[r2SCAN+rVV10] BN (Fmm2): E − E(P63/mmc) = 1.95 meV atom⁻¹
[GGA-PBEsol] GeNbPd (P6̄2m, #189): mean atomic volume = 15.6 Å³ per atom
[GGA-PBEsol] AsTe₃ (P4/mmm, #123): density of states within about 0.2 eV of the Fermi energy = 0.517 states/eV per atom, average electron speed at the Fermi level = 12.84 10⁵ m/s
[PBE0] CdI2-type hafnium diselenide: calculated electronic band gap = 1.81 eV; vs experimental value: band gap = 1.22 eV (CdI2-type layered hexagonal, single crystal, 300 K, optical absorption)
[r²SCAN] AsCsZn (C2/m, #12): cell parameter a = 14.54 angstrom, unit cell dimension b = 4.198 angstrom, c = 6.758 angstrom, density ρ = 4.564 g/cm3, nearest-neighbor distance averaged over all atoms = 2.852 angstrom, conventional-cell β = 105.4 degrees
[r²SCAN] Na2LiTlI4 (Cmmm), +0.5% biaxial strain in the (010) plane (remark: without LO-TO splitting): ω_max(Γ) = 183 1/cm
[MS-PBEl] Cd4STe3 (Amm2): formation energy = -0.46 eV per atom
[GW (G₀W₀@r2SCAN)] BaZrF6 (Fm-3m), on the lattice of SrZrF6: calculated electronic band gap = 10.69 eV
[WC] BiCuO₄ (Cmmm, #65), +0.5% (001) biaxial strain: calculated electronic band gap = 0.00 eV
[SevenNet-0 (machine-learned potential)] Nb2VAu (Ama2): mean atomic volume = 17.2 Å³ per atom
[PET-OMat-S (machine-learned potential)] HfNY₂ (Immm, #71): GH = 49.06 GPa, Hill Young's modulus EH = 121.0 GPa, Poisson's ratio from the Hill-averaged bulk and shear moduli = 0.233, speed of sound (longitudinal, polycrystalline) = 4.478 km s⁻¹, polycrystalline transverse sound velocity = 2.641 km s⁻¹, Debye temperature from elastic wave velocities = 311.6 K
[GGA-PBEsol] CdS₂Sn (C2/m, #12), -1.2% (001) biaxial strain: mean atomic volume = 21.4 Å³ per atom
[GGA-PBEsol] WAlS4 (Cmmm), +1.8% shear strain between [100] and [001] (remark: without LO-TO splitting): ω_max(Γ) = 436 1/cm
[r²SCAN] ScPO₄ (scandium phosphate) (P2/c, #13): lowest q = 0 optical phonon frequency ν_opt (minus sign if imaginary) = 161.4 1/cm, mean electronic dielectric constant ε∞ = 4.105, mean long-wavelength refractive index = 2.026
[HSE] chalcopyrite magnesium germanium phosphide, -1% (100) biaxial strain (remark: without LO-TO splitting): ω_max(Γ) = 397 1/cm
[Stillinger-Weber (force field)] ordered Cd₀.₅Hg₀.₅Se₀.₅Te₀.₅ (R3m, #160): mean atomic volume = 30.7 Å³ per atom
[HSE] PdRh (P6̄m2, #187) (remark: doubtful: a missing or small moment may come from starting with too little spin, or none): density of states within about 0.2 eV of the Fermi energy = 1.254 states/eV per atom, average electron speed at the Fermi level = 3.941 10⁵ m/s
[SOGGA] AsBaCu₂P (I4mm, #107): density of states within about 0.2 eV of the Fermi energy = 0.470 states/eV per atom
[HSEsol] TiRh7 (Fm-3m), +3% biaxial strain in the (001) plane: mean atomic volume = 13.7 Å³ per atom
[r²SCAN] ordered In₀.₂Ga₀.₄Al₀.₄N (Imm2, #44): density ρ = 5.355 g/cm3, nearest-neighbor distance averaged over all atoms = 1.946 angstrom, cell parameter a = 3.208 angstrom, unit cell dimension b = 3.209 angstrom, c = 22.79 angstrom, N-site bond length averaged over the 4 nearest neighbours = 1.971 angstrom
[BLYP] LiNbO₂ (lithium niobite) (R3m, #160): calculated electronic band gap = 1.70 eV
[GGA-PBEsol] Pt₃SiY₂ (R3̄m, #166), at the lattice parameters of Y₂Rh₃Si: ρab (phonon-limited, 300 K) = 32.95 uOhm cm, phonon-limited resistivity along the c axis at room temperature = 12.89 uOhm cm, electron-phonon coupling constant λ = 0.404, mean free path le of conduction electrons at room temperature = 6.671 nm
[SevenNet-l3i5 (machine-learned potential)] Tl3TeBr (C2/m), +3% biaxial strain in the (100) plane (remark: without LO-TO splitting): ω_max(Γ) = 89 1/cm
[HSE] TaNbCuAl3 (R3m), -1% uniaxial strain along [1-100]: mean atomic volume = 14.8 Å³ per atom
[HISS+SOC] Mg2PtAg (P4/mmm): average electron speed at the Fermi level = 10.04 10⁵ m/s
[r²SCAN] RaSe₃Sr₂ (P3̄m1, #164), +2% (112̄0) biaxial strain, out-of-plane dimension fixed: energy relative to the unstrained structure = 7.818 meV atom⁻¹, mean biaxial stress (tension positive) = 1.786 GPa
[r2SCAN+D3(BJ)-ATM] La₆N₂O₂SSe₃ (Cm, #8) (remark: doubtful: it includes the strain energy of another functional's geometry): formation energy = -2.63 eV per atom
[r²SCAN] AsBiIn₂ (I4̄2d, #122): cell parameter a = 6.443 angstrom, c = 12.77 angstrom, density ρ = 6.434 g/cm3, nearest-neighbor distance averaged over all atoms = 2.728 angstrom
[GGA-PBEsol] LiInO₂ (lithium indium oxide) (R3m, #160) (remark: without LO-TO splitting): ω_max(Γ) = 493 1/cm
[HSE] Mo₂N₃Ta (Amm2, #38), at the lattice parameters of TaNb₂N₃: calculated electronic band gap = 0.00 eV
[PBEsol+D3(BJ)] GeC (germanium carbide) (R3̄m, #166), -1% (0001) biaxial strain: calculated electronic band gap = 0.18 eV
[GGA-PBEsol] ordered Sr₁.₅Ca₀.₅Cu (P4/mmm, #123): B0 = 24 GPa